Simulation summary

Heusler FeCo2Ga, at 4.5 GPa / LDA / volume per atom 10.6 A^3/atom [expt.: FeCo2Ga (Fm-3m) at ambient pressure: volume = 11.80 Å³/atom (diffraction)]
As2 Ba3 Cr2 O5 Sc2 (space group #139), biaxially strained by -3% in the (100) plane / PET-OMat-S (machine-learned potential) / volume per atom 17.5 A^3/atom